Simulation summary

We ran rev-vdW-DF2 on Sc4Zr in #87 and found that its theoretical band gap is 0.00 eV.
When W4Mo in #69 ([010] axis strained uniaxially by +1.6%) is calculated with HSE06, the theoretical band gap is 0.00 eV.
We ran PBEsol on GaAlB2As4 in #38 and found that its theoretical band gap is 0.56 eV.
When LuCoIrGe2 in #119 ((001) biaxial strain, ε = +0.75%) is calculated with HSE06, the theoretical band gap is 0.00 eV.
When Na2YScS4 in #164 is calculated with evGW@r2SCAN, the theoretical band gap is 4.24 eV.
When Hf3PtS3Se5 in #156 (+2% (0001) biaxial strain, out-of-plane dimension fixed) is calculated with HISS+SOC, the theoretical band gap is 1.12 eV.
When Y3TaS7 in Cmcm is calculated with HSE06, the theoretical band gap is 1.58 eV.
We ran mTASK on InAlSe3 in #12 (external pressure of 6 GPa) and found that its theoretical band gap is 1.10 eV.
When InAl2N3 in #156 (external pressure of 4.5 GPa) is calculated with PBEsol, the theoretical band gap is 1.19 eV.
We ran r2SCAN0 on zircon lutetium vanadate and found that its theoretical band gap is 5.48 eV. In the lab, it shows a band gap of 3.76 eV (optical absorption).
We ran HSE06 on Mg3NBi in #221 (external pressure of 10 GPa) and found that its theoretical band gap is 1.57 eV.
When wurtzite zinc monoselenide is calculated with r2SCANh, the theoretical band gap is 2.53 eV. In the lab, it shows a band gap of 2.8 eV (wurtzite, 0 K, direct).
We ran rVV10 on Sn2SSe in #31 and found that its theoretical band gap is 0.67 eV.
We ran DD-r2SCANH on MgZnO2 in P-3m1 and found that its theoretical band gap is 4.83 eV. Measurements on Mg0.5Zn0.5O (alloy) find a band gap of 4.5 eV (film, metastable solid solution).
We ran r2SCAN+D3(BJ)-ATM on oxalonitrile in #61 (external pressure of 3 GPa) and found that its theoretical band gap is 4.23 eV.
We ran r2SCAN on V3Pt5 in #38 and found that its theoretical band gap is 0.00 eV.